Simulation summary

## VPtNi(010) slab (Imm2, No. 44), d$_{slab}$ = 9.1 Å
PW91 results
remark: doubtful: it includes the strain energy of another functional's geometry
surface energy per unit area: 2.91 J m⁻²

## Hf$_{3}$ZrNb$_{2}$N$_{6}$ (P3m1, No. 156)
GGA-PBE results
density of states within about 0.4 eV of the Fermi energy: 0.345 states/eV per atom

## α-quartz GeO2 (P3121)
GGA-PBE results
volume: 14.4 Å³ per atom
observed: volume 13.54 Å³/atom (298 K, diffraction)

## In$_{2}$GaAl$_{2}$As$_{5}$(010) slab (Cm, No. 8), d$_{slab}$ = 4.1 Å
HSE06@PBE results
CBM depth below vacuum: 3.36 eV

## YCl, S substituting for Cl in a sheet, 12.5% S
GGA-PBEsol results
remark: doubtful
workfunction: 4.28 eV

## Sn$_{3}$GeSe$_{4}$, ultrathin sheet
GGA-PBEsol results
mean nearest-neighbour (NN) spacing: 2.642 Å
vertical height h between the lowest and highest atoms: 2.717 Å
lattice parameter along the a axis: 8.365 Å
lattice constant b: 8.482 Å
mean bond length at the Ge site for 5-fold coordination: 2.892 Å
mean bond length at the Sn site for 5-fold coordination: 2.925 Å

## MgCd$_{3}$O$_{4}$ (Cmc2$_{1}$, No. 36)
GGA-PBEsol results
volume: 15.0 Å³ per atom

## InGa (Pm$\bar{3}$m, No. 221), substitutional Al impurity at the Ga site, 1 of 16 replaced
r²SCAN results
substitution energy: 0.29 eV

## La$_{4}$Pb$_{3}$ (I$\bar{4}$3d, No. 220)
MACE-MPA-0 (machine-learned potential) results
E$_{form}$: -0.64 eV/atom
observed: formation enthalpy -489 kJ/mol (give or take 0.022, at 300 K, by direct isoperibol calorimetry)

## Rb$_{8}$SnGeS$_{8}$ (F$\bar{4}$3m, No. 216)
GGA-PBEsol results
energy of mixing ΔE$_{mix}$ (reference states: Rb$_{4}$GeS$_{4}$ and Rb$_{4}$SnS$_{4}$, both in space group P$\bar{4}$3m): 2.476 meV atom⁻¹

## Sc3GaN4 (R-3m), Co substituting for Ga, 1 in 4
GGA-PBE results
lattice parameter along the a axis: 3.163 Å
lattice parameter c: 30.26 Å
mean distance between the dopant and its 6 nearest neighbours: 2.120 Å
ΔV$_{atom}$/V$_{atom}$: -1.502 %

## Mo$_{2}$Si$_{3}$C$_{5}$ (Imm2, No. 44)
r2SCAN+rVV10 results
E$_{form}$: 0.27 eV/atom